First-principles data

TiAgCuAl (space group P4mm, no. 99) by EAM (force field) -> shear modulus (Hill average) 31.62 GPa, Young's modulus (Hill average) 85.95 GPa, elastic constant C11 167.2 GPa, elastic constant C12 66.84 GPa, elastic constant C13 90.60 GPa, elastic constant C33 104.2 GPa
SrCo2Ga2 (space group P4/nmm) by MACE-MPA-0 (machine-learned potential) -> shear modulus (Hill average) 27.79 GPa, Young's modulus (Hill average) 73.52 GPa, elastic constant C11 118.6 GPa, elastic constant C12 36.81 GPa, elastic constant C13 57.35 GPa, elastic constant C33 83.75 GPa
L12 VPd₃ by PET-OMat-S (machine-learned potential) -> shear modulus (Hill average) 81.71 GPa, Young's modulus (Hill average) 211.9 GPa, elastic constant C11 243.3 GPa, elastic constant C12 138.6 GPa, elastic constant C44 110.1 GPa, Poisson's ratio (Hill average) 0.296 [experiment: VPd3 (I4/mmm): shear modulus 75.5 GPa (ultrasonic sound velocities at 10 MHz)]
L12 MgPt₃ by PET-OMat-S (machine-learned potential) -> shear modulus (Hill average) 63.09 GPa, Young's modulus (Hill average) 169.5 GPa, elastic constant C11 228.3 GPa, elastic constant C12 156.5 GPa, elastic constant C44 92.00 GPa, Poisson's ratio (Hill average) 0.343